Computed values

Experimentally, CsVBr3 (P63/mmc) has a volume of 31.36 Å³/atom (diffraction). CsVBr3 (space group P6_3/mmc) (spins alternating (0001) planes) was studied in DFT-PBEsol, where its volume per atom equals 29.8 Å3/atom.
Within DFT-PBE, CdSn2Te3 (space group P-3m1) is found to have a computed band gap of 0.00 eV.